formula, symmetry, system, expt., theory, result
orthorhombic CdSeO4, "Cmcm, orthorhombic", under uniaxial strain of +0.75% in the [100] direction, -, DFT (PBE), lattice constant a 5.736 Å; cell parameter along the b axis 8.661 Å; lattice parameter c 7.342 Å; ρ_calc 4.650 g/cm³; mean nearest-neighbour distance 1.767 Å; minimum distance from Cd to its nearest neighbors 2.256 Å
orthorhombic Fe2SiO5, "Cmc2_1, orthorhombic", -, -, PBE+U, lattice constant a 14.01 Å; cell parameter along the b axis 4.777 Å; lattice parameter c 5.167 Å
rhombohedral SrSnF4, "R-3m, rhombohedral", -, -, DFT (PBEsol), lattice constant a 4.094 Å; lattice parameter c 19.92 Å; ρ_calc 4.864 g/cm³; mean nearest-neighbour distance 2.496 Å
trigonal Cd5HgSe6, "P-3m1, trigonal", -, -, DFT (PBEsol), lattice constant a 3.980 Å; lattice parameter c 19.56 Å; ρ_calc 7.655 g/cm³; mean nearest-neighbour distance 2.812 Å
anatase TiO2, -, -, "a = 3.776, c = 9.486 Å (anatase), density = 3.84 g/cm³ (anatase)", DFT (PBE), lattice constant a 3.797 Å; lattice parameter c 9.698 Å; ρ_calc 3.794 g/cm³; mean nearest-neighbour distance 1.945 Å
hexagonal BN, "P-6m2, hexagonal", "(0001) biaxial strain, ε = +2%", "unstrained BN (hexagonal B12): density = 2.25 g/cm³ (X-ray density); unstrained BN (α, hexagonal, P-6m2): a = 2.504, c = 6.661 Å", r2SCAN+rVV10, lattice constant a 2.552 Å; lattice parameter c 6.458 Å; ρ_calc 2.263 g/cm³; mean nearest-neighbour distance 1.473 Å; minimum distance from N to its nearest neighbors 1.473 Å; d_max from N to its first coordination shell 1.473 Å
trigonal ordered Mg0.25Zn0.75O, "P3m1, trigonal", under uniaxial strain of -2% in the [0001] direction, -, DFT (PBE), lattice constant a 3.313 Å; lattice parameter c 10.31 Å; ρ_calc 4.819 g/cm³; mean nearest-neighbour distance 1.996 Å; minimum distance from O to its nearest neighbors 1.984 Å; d_max from O to its first coordination shell 2.013 Å
monoclinic GaAl2N3, "Cm, monoclinic", "(001) biaxial strain, ε = -1%", -, DFT (PBE), lattice constant a 11.46 Å; cell parameter along the b axis 3.126 Å; lattice parameter c 7.522 Å; ρ_calc 4.222 g/cm³; mean nearest-neighbour distance 1.904 Å; minimum distance from Al to its nearest neighbors 1.885 Å
monoclinic Ti4NiCu3Al4, "Pm, monoclinic", -, -, DFT (PBE), lattice constant a 4.975 Å; cell parameter along the b axis 8.067 Å; lattice parameter c 4.981 Å; ρ_calc 5.192 g/cm³; mean nearest-neighbour distance 2.548 Å; lattice parameter β (conventional cell) 118.6 °
orthorhombic Co3Al2GeO8, "Imm2, orthorhombic", -, -, DFT (PBEsol), lattice constant a 5.565 Å; cell parameter along the b axis 5.801 Å; lattice parameter c 8.306 Å; ρ_calc 5.343 g/cm³; mean nearest-neighbour distance 1.867 Å; minimum distance from Ge to its nearest neighbors 1.820 Å
cubic perovskite BaRuO3, -, under uniaxial strain of -1% in the [111] direction, unstrained BaRuO3 (Pm-3m): a = 4.006 Å (powder X-ray diffraction), DFT (PBEsol), lattice constant a 3.966 Å; ρ_calc 7.627 g/cm³; mean nearest-neighbour distance 2.145 Å; minimum distance from Ba to its nearest neighbors 2.792 Å; d_max from Ba to its first coordination shell 2.816 Å; mean transverse strain ε_trans 0.289 %
PbGeMo2Te6, R3, +2% biaxial strain in the (0001) plane, -, rev-vdW-DF2, lattice constant a 7.389 Å; lattice parameter c 19.14 Å; ρ_calc 6.810 g/cm³; mean nearest-neighbour distance 2.781 Å; minimum distance from Pb to its nearest neighbors 3.091 Å; d_max from Pb to its first coordination shell 3.624 Å
orthorhombic CoB, "Pnma, orthorhombic", under uniaxial strain of +1% in the [100] direction, "CoB (Pnma): a = 5.25, b = 3.042, c = 3.956 Å (powder X-ray diffraction, on the paper's own axes); unstrained CoB (orthorhombic, Pnma): density = 7.32 g/cm³", DFT (PBEsol), lattice constant a 5.128 Å; cell parameter along the b axis 3.039 Å; lattice parameter c 3.873 Å; ρ_calc 7.674 g/cm³; mean nearest-neighbour distance 1.953 Å; minimum distance from Co to its nearest neighbors 2.069 Å
orthorhombic Si4C3Ge, "Amm2, orthorhombic", under uniaxial strain of +0.8% in the [010] direction, -, DFT (r2SCAN), lattice constant a 3.203 Å; cell parameter along the b axis 6.715 Å; lattice parameter c 9.419 Å; ρ_calc 3.624 g/cm³; mean nearest-neighbour distance 1.960 Å; minimum distance from Ge to its nearest neighbors 2.222 Å
trigonal WVSeTe3, "P3m1, trigonal", -, -, rev-vdW-DF2, lattice constant a 3.487 Å; lattice parameter c 13.67 Å; ρ_calc 8.034 g/cm³; mean nearest-neighbour distance 2.656 Å; minimum distance from Se to its nearest neighbors 2.573 Å; d_max from Se to its first coordination shell 2.573 Å
cubic WNi2Al, "Fm-3m, cubic", under an applied pressure of 12 GPa, -, DFT (PBEsol), lattice constant a 5.759 Å; ρ_calc 11.41 g/cm³; mean nearest-neighbour distance 2.494 Å; minimum distance from W to its nearest neighbors 2.494 Å; d_max from W to its first coordination shell 2.494 Å; relative change in volume ΔV/V0 -4.564 %
rhombohedral Hf4WC5, "R-3m, rhombohedral", -, -, DFT (PBEsol), lattice constant a 3.213 Å; lattice parameter c 39.42 Å; ρ_calc 13.54 g/cm³; mean nearest-neighbour distance 2.260 Å; minimum distance from Hf to its nearest neighbors 2.279 Å; d_max from Hf to its first coordination shell 2.300 Å
monoclinic ordered Cd0.5Zn0.5PS3, "C2, monoclinic", -, -, PBE+D3(BJ), lattice constant a 6.058 Å; cell parameter along the b axis 10.49 Å; lattice parameter c 6.724 Å; ρ_calc 3.514 g/cm³; mean nearest-neighbour distance 2.154 Å; lattice parameter β (conventional cell) 107.2 °
orthorhombic Y2MoCrO7, "Imma, orthorhombic", -, -, PBE+U, lattice constant a 7.202 Å; cell parameter along the b axis 7.293 Å; lattice parameter c 10.22 Å
Nb3ReS4Se4, P3m1, +1% biaxial strain in the (0001) plane, -, r2SCAN+D3(BJ), lattice constant a 3.408 Å; lattice parameter c 24.63 Å; ρ_calc 6.094 g/cm³; mean nearest-neighbour distance 2.497 Å; minimum distance from Se to its nearest neighbors 2.525 Å; d_max from Se to its first coordination shell 2.607 Å
In2PAs, I-42d, -, -, DFT (PBE), lattice constant a 6.072 Å; lattice parameter c 12.13 Å; ρ_calc 4.985 g/cm³; mean nearest-neighbour distance 2.608 Å; minimum distance from As to its nearest neighbors 2.670 Å; d_max from As to its first coordination shell 2.670 Å
orthorhombic ordered NiSi0.25Ge0.75, "Pmn2_1, orthorhombic", under uniaxial strain of -3% in the [001] direction, -, DFT (r2SCAN), lattice constant a 3.443 Å; cell parameter along the b axis 10.66 Å; lattice parameter c 5.576 Å; ρ_calc 7.801 g/cm³; mean nearest-neighbour distance 2.305 Å; minimum distance from Si to its nearest neighbors 2.257 Å
GeBi2S2Te2, I-4m2, at 4 GPa, -, DFT (r2SCAN), lattice constant a 5.773 Å; lattice parameter c 11.71 Å; ρ_calc 6.891 g/cm³; mean nearest-neighbour distance 2.830 Å; minimum distance from S to its nearest neighbors 2.822 Å; d_max from S to its first coordination shell 2.889 Å
rhombohedral WS2, -, under uniaxial strain of +0.8% in the [11-20] direction, "unstrained WS2 (3R, R3m): a = 3.16, c = 18.45 Å, density = 7.73 g/cm³", PBE+D3(BJ), lattice constant a 3.159 Å; lattice parameter c 18.08 Å; ρ_calc 7.867 g/cm³; mean nearest-neighbour distance 2.405 Å; minimum distance from W to its nearest neighbors 2.405 Å; d_max from W to its first coordination shell 2.412 Å